First-principles data

HSE03 run on ZnBe3STeSe2 (Cm, monoclinic) finished: calculated band gap = 2.4 eV
LDA run on defect chalcopyrite Ga2CdTe4 finished: average volume per atom = 31 A^3/atom; vs experiment: volume 31.32 Å³/atom (diffraction)
rigid-ion Morse (force field) run on GeO2 (I41/amd, tetragonal), (001) surface, film thickness 9.1 Å finished: surface energy σ = 1.6 J m⁻²
HSE06@PBE run on alpha-cristobalite SiO2 (P41212), (001) surface, 8.8 Å film finished: EA = 3.9 eV; vs experiment: SiO2 (amorphous): electron affinity 0.9 eV (298 K)
PBEsol run on AgCu (C2/m), (001) surface, 12.9 Å film finished: surface energy σ = 1.3 J m⁻²
PBEsol run on Th2CeO6 (Immm), (001) surface, 17.5 Å film finished: ionization energy = 4.5 eV
r²SCAN+rVV10 run on GeSb2Te4 (R3m, rhombohedral), 2D form, 2L (remark: doubtful) finished: ionization energy = 5.2 eV
PBE run on RuSeTe (Pmn21, orthorhombic), (100) surface, film thickness 7.9 Å finished: average nearest-neighbor distance = 2.459 Å, slab thickness between the outermost nuclei = 6.132 Å, separation of the closest pair of atoms = 2.351 Å
PBE run on 2H-WSe2, As at the Se position (AsSe), doped at 1 in 16, biaxially strained by +4.5% in the (0001) plane (remark: doubtful: it includes the strain energy of another functional's geometry) finished: ΔE_sub = 1.5 eV
PBE run on Sn2Ge3Se2Te2S (Cm, monoclinic) (remark: doubtful: it includes the strain energy of another functional's geometry) finished: ΔH_mix relative to Sn2Ge3Se2Te3 (Cm) and Sn2Ge3Se2S3 (Cm) = 6.040 meV/atom
PBE+D3 run on Si2CN4 (Aea2, orthorhombic), (100) surface, film thickness 11.1 Å finished: ionization energy = 6.8 eV
PET-OMat-S+D3(BJ) (machine-learned potential) run on ordered K0.6Na0.4Cl (Immm, orthorhombic) finished: lowest optical phonon frequency at Γ (imaginary shown as negative) = 48.40 cm⁻¹
PBE run on CuPt-ordered InGaP2 (R3m), neutral In-on-P antisite (next to 1 Ga and 3 In), 28-atom cell, from the pure elements (remark: doubtful: it includes the strain energy of another functional's geometry) finished: energy of formation = 3.3 eV
r²SCAN run on SnSi5Ge6 (Pm, monoclinic), Ga at the Si position (GaSi) (site 4 of 5), 1 in every 10 substituted finished: ΔE_sub = 0.1 eV
r²SCAN run on ordered Zr0.5Ti0.5O2 (C2/m, monoclinic) finished: unit cell dimension a = 12.74 Å, b-axis lattice constant = 3.871 Å, unit-cell parameter c = 6.794 Å
r²SCAN run on Ba2S3 (I41md, tetragonal), (110) surface, film thickness 8.3 Å finished: ionization energy = 4.6 eV
PBE run on BN (P-6m2), sheet, 1 layer finished: EA = 1.1 eV; vs experiment: BN (cubic, F-43m): electron affinity -0.3 eV
PBE+D4 run on B2AsSb (R3m, rhombohedral), (11-20) surface, film thickness 7.0 Å finished: surface energy σ = 1.5 J m⁻²
r²SCAN run on CrMo2 (I4/mmm, tetragonal), (110) surface, film thickness 6.5 Å (remark: doubtful: it includes the strain energy of another functional's geometry) finished: surface energy σ = 3.1 J m⁻²
PBE run on Hf5Al2C3 (C2/m), Zn substituting for Al, 1 in 6 finished: unit cell dimension a = 5.688 Å, b-axis lattice constant = 3.284 Å, unit-cell parameter c = 17.12 Å, mean distance between the dopant and its 12 nearest neighbours = 3.145 Å, volumetric strain based on volume per atom = -0.048 %
PBE run on Zr2HfN3 (P2/m, monoclinic), neutral missing Hf atom (VHf), 24-atom simulation cell, with respect to the elemental phases finished: energy of formation = 2.5 eV
HSE06@PBE run on alpha-NaFeO2-type SrHfN2 (R-3m), (11-20) surface, 8.2 Å film finished: EA = 1.8 eV
PET-OMAD-S (machine-learned potential) run on La2Sb (I4/mmm), Pb substituting for Sb, 1 in 10 finished: ΔE_sub = 1.2 eV
GLLB-SC run on ordered Cd0.5Zn0.5Se (Cm, monoclinic), (010) surface, film thickness 4.1 Å finished: calculated Eg^dir = 4.191 eV; vs experiment: bulk Cd0.5Zn0.5Se (alloy, F-43m): band gap 2.1 eV (experimental value quoted from Adachi's 2009 compilation)
revPBE+D3(BJ) run on EuGe2-type CaSi2 (P-3m1, trigonal) finished: density of states within about 0.4 eV of the Fermi energy = 0.181 states/eV per atom
PBE+D3(BJ) run on SnZrS2Se2 (P2/m, monoclinic), 2D form, 3L finished: average nearest-neighbor distance = 2.616 Å, vertical height h between the lowest and highest atoms = 15.07 Å, mean spacing of neighbouring layers = 5.911 Å
PBEsol run on alpha-AlLiO2, (11-20) surface, film thickness 5.7 Å (remark: doubtful: it includes the strain energy of another functional's geometry) finished: surface energy σ = 2.1 J m⁻²
LDA run on SnLiMg (F-43m, cubic), (110) surface, film thickness 6.7 Å finished: density of states within about 0.2 eV of the Fermi energy = 0.635 states/eV per atom
rVV10 run on GeBi4Te7 (P-3m1), neutral Ge-on-Bi antisite (site 1 of 2), 36-atom cell finished: calculated widest DOS gap near the Fermi level EF = 0.347 eV, calculated ε(lowest unoccupied) − ε(highest occupied) = 0.000 eV; vs experiment: undoped GeBi4Te7 (P-3m1): band gap 0.22 eV (0 K, intrinsic conductivity against temperature)
PBEsol run on CoFe2Mn (P4mm, tetragonal), (110) surface, film thickness 3.9 Å finished: net magnetic moment μ = 2.6 Bohr magnetons per atom
LAK run on Nb2TiTaO8 (Pmmm, orthorhombic) (remark: doubtful: it includes the strain energy of another functional's geometry) finished: ΔH_mix relative to TaNb3O8 (Pmmm) and TaTi3O8 (Pmmm) = -2.929 meV/atom
PET-MAD-S 1.6 (machine-learned potential) run on NbTa2CN2 (Amm2, orthorhombic) finished: arithmetic mean of the Voigt and Reuss shear moduli = 162.4 GPa, modulus of elasticity (Hill average) = 406.3 GPa